DFT results

[PET-OMat-S (machine-learned potential)] Ni2Si (space group Pnma): average volume per atom = 11.0 Å³ per atom [expt.: volume = 10.87 Å³/atom (diffraction)]
[DFT-PBEsol] CdCuGe (space group Ima2), (010) surface, 12.7 Å film: γ_surf = 0.78 J/m²
[DFT-r2SCAN] Rh2Sn (space group Pnma), Ga replacing Sn, 1 in 8: N(E) within ~0.4 eV of EF = 0.673 states/eV per atom
[LAK] W2MoS6O3 (space group Cmmm) (remark: doubtful: it includes the strain energy of another functional's geometry): formation energy from the elements = -0.81 eV/atom
[r²SCAN+D4] aluminum nitride, Cd replacing Al, 1 in 36: net spin magnetic moment per cell = 1 μB, highest spin magnetic moment among all atomic sites = 0.166 μB
[PBE0@PBE] MoWTe4 (space group C2/m), sheet, 4 layers: calculated band gap = 1.93 eV
[SevenNet-l3i5 (machine-learned potential)] Mo6C5 (space group C2/m): lowest q = 0 optical phonon frequency ν_opt (minus sign if imaginary) = 74.89 cm^-1
[DFT-PBEsol] Sc4InGa2AlN8 (space group Cm): calculated band gap = 0.82 eV